tantalum mononitride (TaN), (10-10) film, about 8 Å thick, with Hf for the outermost Ta by r2SCAN => density of states N(E) averaged over approximately EF ± 0.2 eV 0.315 states/eV per atom
ordered In0.75Ga0.25N in P3m1, trigonal, Al-for-Ga substitution (Al_{Ga}), 1 in 4 by PBE => unit cell dimension a 3.485 angstrom, length of lattice vector c 11.36 angstrom, doped-site bond distance d_avg, averaged over the 4 nearest neighbours 1.996 angstrom, change in cell volume per atom -0.557 %
In6Se3Te2S in Cm, monoclinic by r2SCAN+D4 => ΔHf -0.60 eV/atom
ordered Hf0.5Zr0.5O2 in P21/m, monoclinic, F-for-O substitution (F_{O}) (site 3 of 4), 12.5% F by WC => total spin magnetic moment of the cell 1 μ_B, largest on-site spin moment 0.249 μ_B
hcp titanium(0001) surface, 18.6 Å film by PBE => WF 4.40 eV; vs expt.: work function 4.45 eV ((0001) face)
ordered Sn0.25Si0.75 in C2/m, monoclinic by PBEsol => θD from elastic constants 418.7 K
Si3C(110) surface in Imm2, orthorhombic, 16.1 Å film by PET-OMat-S (machine-learned potential) => surface energy 1.40 J/m2
Al7Cu in P2/m, monoclinic, Ga-for-Al substitution (Ga_{Al}) (site 2 of 5), 1 in 28 by PBE+D3(BJ) => density of states N(E) averaged over approximately EF ± 0.4 eV 0.385 states/eV per atom
Pb2OFCl in Cmme, (110) surface, 10.6 Å film by SevenNet-l3i5 (machine-learned potential) => surface energy 0.30 J/m2
Al2Zr5C3 in C2/m, monoclinic, neutral B interstitial (B_{i}), 30-atom cell, from the pure elements by SevenNet-l3i5 (machine-learned potential) => E_form -0.11 eV
WNb(001) surface in P21/m, monoclinic, 21.2 Å film by LDA => WF 3.56 eV
LiAsSe2(110) surface in C2/m, monoclinic, 16.2 Å film by r2SCAN => calculated direct band gap 0.320 eV; vs expt.: bulk LiAsSe2 (Cc): band gap 1.11 eV (powder)
δ-titanium mononitride(110) surface, 7.4 Å film by PBEsol => average nearest-neighbor distance 2.011 angstrom, film thickness t from the outermost nuclear positions 5.876 angstrom, minimum interatomic distance 1.964 angstrom
tetragonal lithium indate(110) surface, 6.1 Å film by TPSS => ionization potential (IP) 5.44 eV
epsilon-indium sulphide(0001) surface, 5.9 Å film by HSE06@PBE => calculated direct band gap 2.294 eV; vs expt.: bulk In2S3 (β, I41/amd): smallest direct gap 2.03 eV (300 K, optical)
nickel monosilicide (NiSi) in Pmmn, orthorhombic by PET-OMat-S (machine-learned potential) => ΔHf -0.46 eV/atom; vs expt.: NiSi (Pnma): formation enthalpy -89.6 kJ/mol (298 K)
platinum (Pt), (111) film, about 9 Å thick, with Ir for the outermost Pt by rSCAN => density of states N(E) averaged over approximately EF ± 0.2 eV 1.856 states/eV per atom
ordered Ge0.5SiSn0.5C in P3m1, trigonal, Ga-for-Ge substitution (Ga_{Ge}), 25% Ga by rev-vdW-DF2 => density of states N(E) averaged over approximately EF ± 0.4 eV 0.129 states/eV per atom
Cs4PBr(11-20) surface in R-3m, rhombohedral, 12.5 Å film by PBE => E_vac − E_CBM 1.82 eV
Cd3STe2(100) surface in I-4m2, tetragonal, 9.1 Å film by LDA => E_vac − E_CBM 4.52 eV
zinc-blende CdSe in F-43m, (110) surface, 12.9 Å film by SevenNet-0+D3(BJ) (machine-learned potential) => surface energy 0.45 J/m2
ordered Sc0.5In0.125Al0.375N in C2/m, monoclinic, neutral N monovacancy (V_{N}) (next to 4 Al and 2 Sc), 48-atom cell, from the pure elements by PBE => E_form 3.34 eV
Pd2Si in I4/mmm, Au substituting for Pd, under +1.5% of biaxial strain in the (001) plane, 1 in 16 by PW91 => density of states N(E) averaged over approximately EF ± 0.4 eV 0.441 states/eV per atom
CoMnBe2(110) surface in Fm-3m, cubic, 3.7 Å film by optB88-vdW => density of states N(E) averaged over approximately EF ± 0.2 eV 0.617 states/eV per atom, spin polarization P close to the Fermi level -36.85 %, largest on-site spin moment 3.165 μ_B
Sn2STe in R-3m, (11-20) surface, 8.5 Å film by PBE => E_vac − E_CBM 3.74 eV
Al4Ru3Ni in Im-3m, cubic, Co-for-Ni substitution (Co_{Ni}), 1 in 4 by LDA (remark: doubtful: it includes the strain energy of another functional's geometry) => substitution energy E_sub 0.38 eV
Ba3B6Sn2O16 in P-1, triclinic by PBEsol => volume per atom 12.4 Å3/atom
Ba2TiSnO6 in Fm-3m by r2SCAN => unit cell dimension a 8.132 angstrom
platinum digermanide (PtGe2) in Pnnm, orthorhombic, (010) surface, 12.4 Å film by r2SCAN => WF 4.67 eV
ordered Ge0.2Si0.8C in P3m1, trigonal, Al-for-Si substitution (Al_{Si}) (site 2 of 4), 1 in 16 by PBE => unit cell dimension a 3.131 angstrom, length of lattice vector c 12.87 angstrom, doped-site bond distance d_avg, averaged over the 4 nearest neighbours 1.987 angstrom, change in cell volume per atom 0.817 %
breithauptite (NiSb) in P63/mmc, (10-10) surface, 10.2 Å film by PBEsol => WF 4.52 eV
barium diselenide (BaSe2) in C2/c, monoclinic, (010) surface, 12.0 Å film by PBE => calculated direct band gap 0.731 eV